DFT results

| Crystal | Symmetry | Case | Functional | Remark | Result | measured |
|---|---|---|---|---|---|---|
| Cu2MgSiSe4 | Pmn21 | - | r²SCAN | - | electron-phonon coupling λ with 0.1 holes per atom in r2SCAN 0.33; logarithmic mean energy of the phonons that couple with 0.1 holes per atom in r2SCAN 10.3 meV; superconducting temperature by anisotropic theory with 0.1 holes per atom in r2SCAN 0.1 K; superconducting temperature with 0.1 holes per atom in r2SCAN 0.1 K | - |
| B2 CoTi | - | without spin polarization | r²SCAN | - | formation energy -0.25 eV per atom | CoTi (Pm-3m): formation enthalpy -82.6 kJ/mol, or -0.428 eV/atom (298 K, direct synthesis calorimetry) |
| InO$_{2}$Sc$_{3}$ | Pmmn, #59 | - | r²SCAN | - | shear modulus 31 GPa; Young's modulus 82 GPa | - |
| CaSiSr (0 0 1) | Pnma, #62 | - | r²SCAN | - | surface energy 0.70 J/m² | - |
| Co$_{7}$Fe$_{3}$ | P4/mmm, #123 | - | r2SCAN+rVV10 | - | density 8.67 g/cm³; energy above competing phases 1 meV/atom; cohesive energy 5.10 eV/atom; states at Fermi level 0.54 per eV per atom | - |
| Al$_{6}$Ni$_{5}$ | P-3m1, #164 | - | r²SCAN | - | shear modulus 80 GPa; Young's modulus 205 GPa | - |
| BBaCuLaO$_{5}$ | P4bm, #100 | - | r²SCAN | - | mean linear thermal expansion at 300 K in the full quasi-harmonic approximation by r2SCAN 13.2 10⁻⁶/K; share of the positive part of the expansion at 300 K that modes with a negative Grüneisen parameter cancel, by r2SCAN 0.00 % | - |
| O$_{4}$Sr$_{2}$Th | Pbam, #55 | - | r²SCAN | - | volume 17.1 Å³ per atom | - |
| BeSe$_{2}$Zn | I-42d, #122 | - | Boltzmann equation in the hybrid HSE06 | - | share of the lattice thermal conductivity that is tunnelling between modes at 300 K by the Boltzmann equation in HSE06 0.94 %; ratio of the best direction's lattice thermal conductivity to the worst's at 300 K by the Boltzmann equation in HSE06 1.02; lattice thermal conductivity in its worst direction at 300 K by the Boltzmann equation in HSE06 17.83 W/(m K); mean width of the phonons, as a share of their frequency, at 300 K by the Boltzmann equation in HSE06 0.53 %; mean lattice thermal conductivity in HSE06 at 300 K 17.94 W/(m K) | - |
| CoRu$_{3}$Y$_{2}$ | R-3m, #166 | - | r²SCAN | - | bulk modulus 155 GPa | - |
| AsHgInSe | R3m, #160 | temperature: 300, grain: 20, mass of: Hg, mass: 112.4 | Boltzmann equation in r2SCAN+rVV10, with Hg's mass set to 112.4 | without scattering by electrons | lattice thermal conductivity along b at 300 K by the Boltzmann equation in r2SCAN, with one element's mass changed 1.89 W/(m K); lattice thermal conductivity along c at 300 K by the Boltzmann equation in r2SCAN, with one element's mass changed 1.43 W/(m K); mean lattice thermal conductivity in grains of 20 nm at 300 K by the Boltzmann equation in r2SCAN, with one element's mass changed 0.97 W/(m K) | - |
| LiSe$_{4}$Ta$_{2}$ | Pnnm, #58 | start: r²SCAN | G₀W₀@r2SCAN | - | lifetime of electrons at 2 eV by G0W0 10.7 fs; inelastic mean free path of electrons at 2 eV by G0W0 3.1 nm; lifetime of holes at 2 eV by G0W0 5.8 fs; inelastic mean free path of holes at 2 eV by G0W0 1.8 nm; inelastic mean free path of electrons at 5 eV by G0W0 0.8 nm | - |
| CaCrO$_{3}$ | Pnma, #62 | - | r2SCAN+U | - | mean linear thermal expansion at 300 K in the full quasi-harmonic approximation by r2SCAN+U 9.8 10⁻⁶/K | - |
| YMg2In3 | Immm | - | r²SCAN | - | lowest plasma frequency of any direction 2.96 eV; highest plasma frequency of any direction 3.68 eV; plasma frequency along a 2.96 eV; plasma frequency along b 3.25 eV; plasma frequency along c 3.68 eV; root-mean-square Fermi velocity 5.05 10⁵ m/s | - |
| Cr$_{3}$Mg$_{2}$S$_{8}$Y | R-3m, #166 | - | HSE | with a line 94% as strong at 307 cm⁻¹ | frequency of the strongest infrared line in HSE06 369 cm⁻¹ | - |
| InScTe$_{3}$ | Pnma, #62 | - | r2SCAN+rVV10 | - | change of the mean refractive index with pressure 118.45 10⁻³ per GPa; largest stress-optic coefficient 76.65 per TPa; largest acousto-optic figure of merit for longitudinal sound 1011.7 10⁻¹⁵ s³/kg; largest Brillouin figure n⁷p²/ρv 15670.4 10⁻⁹ m² s/kg | - |
| P$_{2}$S$_{6}$Sn | R3, #146 | start: r²SCAN | G₀W₀@r2SCAN | - | least direct gap by G0W0 from r2SCAN 2.67 eV; excess of the least direct gap over the band gap by G0W0 from r2SCAN 0.24 eV | - |
| HoFeCo | Imma | plane: (0 1 1), along: 1 0 0 | r²SCAN | - | ideal shear strength 13.6 GPa; shear strain at the peak stress 55 % | - |
| Ru$_{3}$Si | Fm-3m, #225 | - | r²SCAN | - | magnetic moment 0.78 μB per atom | - |
| CSY$_{2}$ | R-3m, #166 | - | HSE | - | magnetic moment 0.00 μB per atom | - |
| BiO$_{3}$Sc | C2/c, #15 | - | r2SCANh | - | static dielectric constant 30.8 | - |
| F$_{5}$ThTl | P2$_{1}$/c, #14 | - | the Bethe-Salpeter equation (on r2SCAN's bands) | - | binding energy of the lowest singlet exciton by the Bethe-Salpeter equation 1.260 eV; height of the lowest singlet exciton above the lowest triplet 636.8 meV; best-polarised oscillator strength of the first bright exciton 10.1 per nm³; total oscillator strength of the first bright exciton 3.36 per nm³; separation of the lowest singlet from the first that isn't dark 0.000 meV; height of the first bright exciton above the lowest singlet 0.000 meV | - |
| Ac$_{3}$Cu$_{2}$Si$_{4}$ | C2/m, #12 | - | r²SCAN | - | magnetic moment 0.00 μB per atom | - |
| GaNi$_{3}$Ti$_{4}$ | R-3m, #166 | - | r²SCAN | the magnetic order is undecided | largest atomic moment 0.72 μB; magnetisation 0.00 T; size of the spin polarisation at Fermi level 0.00 %; lead of parallel spins over the best other order -5 meV per magnetic atom | - |